Calculations on wurtzite BeO (space group #186) with DFT (LDA) yield a computed band gap of 7.63 eV. As measured, it has a band gap of 10.6 eV (wurtzite). With PW91, we obtain for CrTiCP (space group #6) a density of states within about 0.4 eV of the Fermi level of 0.754 states/eV per atom. With DFT (PBE), we obtain for Sn6Pb2SSe5Te2 (space group Pm) a computed smallest direct gap of 0.930 eV. With DFT (PBEsol), we obtain for LuScSi2O7 (space group #5) (+3% biaxial strain parallel to (001)) a computed smallest direct gap of 4.505 eV. With DFT (PBEsol), we obtain for SnGe (space group Imm2) (+1.2% biaxial strain in the (100) plane) a longest distance from Ge to its first shell of neighbours of 2.667 Å and a strain normal to the (100) plane of -0.995 %. Calculations on Ga2AlAsSb2 (space group #156) (+1.5% (0001) biaxial strain, out-of-plane dimension fixed) with DFT (PBEsol) (remark: without LO-TO splitting) yield a highest zone-center phonon of 343 cm⁻¹. With HSE06@PBE, we obtain for ZrGeSi2O8 (space group P3) (at 8 GPa) a computed smallest direct gap of 6.636 eV. Calculations on CsCl-type LuHg (space group #221) with MACE-MPA-0 (machine-learned potential) yield a volume of 24.2 Å³ per atom. Measurements on LuHg (Pm-3m) find a volume of 23.46 Å³/atom (diffraction). With r2SCAN+D3(BJ), we obtain for calcium lanthanum tin oxide (CaLaSn2O6) (space group #155) a computed band gap of 0.00 eV. With SevenNet-l3i5 (machine-learned potential), we obtain for Mg3ZnSi2O8 (space group Pmc21) (remark: without LO-TO splitting) a highest zone-center phonon of 940 cm⁻¹. Calculations on L12 NiAu3 (space group Pm-3m) with WC (remark: doubtful) yield a density of states within about 0.2 eV of the Fermi level of 0.635 states/eV per atom. With DFT (PBE), we obtain for Co2InSn intermetallic (space group #4) (4 GPa) a density of states within about 0.2 eV of the Fermi level of 0.707 states/eV per atom, a spin polarisation near the Fermi level of -58.57 % and a largest spin moment on one atom of 0.694 μB. Calculations on ordered Sn0.25Si0.25Ge0.5 (space group #122) (-3% biaxial strain parallel to (001)) with BLYP yield a volume of 26.4 Å³ per atom. Calculations on tantalum phosphide (TaP) (space group #187) (at the lattice parameters of MoP) with DFT (PBEsol) yield a density of states within about 0.2 eV of the Fermi level of 0.152 states/eV per atom and a mean Fermi velocity of 4.709 10⁵ m/s. Calculations on Cr4ZnSiC2 (space group #187) (+1.6% biaxial strain parallel to (0001)) with PET-OMAD-S (machine-learned potential) yield an energy relative to the unstrained cell of 5.461 meV/atom and a mean in-plane stress, positive in tension of 5.020 GPa. With LDA (VWN), we obtain for tantalum rhenium selenide (TaReSe4) (space group #10) a density of states within about 0.2 eV of the Fermi level of 0.332 states/eV per atom. With DFT (PBEsol), we obtain for InBN2 (space group #160) (2.5 GPa) a computed band gap of 0.85 eV. Calculations on beryllium bromide (BeBr2) (space group #72) (under uniaxial strain of +1.5% in the [001] direction) with PBE+D3(BJ) (remark: without LO-TO splitting) yield a highest zone-center phonon of 585 cm⁻¹. When unstrained BeBr2 (Ibam) is measured, the highest zone-centre phonon is 585 cm⁻¹ (powder, Raman spectroscopy). Calculations on Nb3RuN4 (space group P3m1) with DFT (PBE) yield a computed band gap of 0.00 eV. With DFT (r2SCAN), we obtain for SmAsO4 (space group #88) (under uniaxial strain of -3.6% in the [100] direction) a largest spin moment on one atom of 4.820 μB and a uniaxial stress, positive in tension of -5.325 GPa. Calculations on YScN2 (space group P3m1) (+3% uniaxial strain along [0001], other dimensions held) with DFT (PBE) yield a mean distance to the nearest neighbour of 2.366 Å, a shortest distance from N to its first shell of neighbours of 2.334 Å and a longest distance from N to its first shell of neighbours of 2.430 Å. Calculations on Ga4N3P (space group P-6m2) with r2SCAN+D3(BJ) yield a computed smallest direct gap of 0.521 eV. With DFT (PBEsol), we obtain for LaYAu2Bi4 (space group P4mm) (+2% uniaxial strain along [100]) a density of states within about 0.2 eV of the Fermi level of 0.422 states/eV per atom, an energy relative to the unstrained cell of 1.490 meV/atom and a uniaxial stress, positive in tension of 1.025 GPa. Calculations on ReMoO6 (space group P21/m) with DFT (r2SCAN) yield a density of states within about 0.4 eV of the Fermi level of 0.175 states/eV per atom. With PBE0@PBE, we obtain for moschelite (HgI) (space group I4/mmm) (at 1 GPa) a computed smallest direct gap of 3.083 eV. Calculations on ordered Ba0.5Sr0.5TiO3 (space group #123) (under uniaxial strain of +2.4% in the [100] direction) with hybrid DFT (HSE06) yield a computed band gap of 3.11 eV. As measured, Ba0.5Sr0.5TiO3 (alloy, Pm-3m) has an optical gap of 3.2 eV (film, spin-coated at 8000 rpm on Si(100), annealed 850 C, reflectance Tauc plot). With DFT (PBEsol), we obtain for a free-standing 2D crystal of tin platinum selenide (SnPt4Se10) (biaxial in-plane strain ε = +3%) a mean distance to the nearest neighbour of 2.530 Å, a height between the outermost atoms of 2.900 Å, a shortest distance from Se to its first shell of neighbours of 2.507 Å and a longest distance from Se to its first shell of neighbours of 2.747 Å. Calculations on HfPt6Si6 (space group P6/mmm) with PET-OMat-S (machine-learned potential) yield a volume of 15.7 Å³ per atom. With DFT (PBEsol), we obtain for a free-standing 2D crystal of CdBiSbTe4 (at the lattice parameters of MnBiSbTe4) an ionization energy of 4.79 eV. Calculations on RuAl2Co (space group Fm-3m) (at 5 GPa) with DFT (PBEsol) yield a lattice constant a of 5.768 Å, a density of 7.407 g/cm³, a mean distance to the nearest neighbour of 2.498 Å, a shortest distance from Al to its first shell of neighbours of 2.498 Å, a longest distance from Al to its first shell of neighbours of 2.498 Å and a change in volume of -2.272 %. With PBE+SOC, we obtain for SiC (space group #156) a density of states within about 0.2 eV of the Fermi level of 0.320 states/eV per atom. With DFT (LDA), we obtain for orthorhombic NiGe (space group Pnma) (+2.25% shear strain between [010] and [001]) a mean distance to the nearest neighbour of 2.303 Å, a shortest distance from Ni to its first shell of neighbours of 2.303 Å and a longest distance from Ni to its first shell of neighbours of 2.801 Å.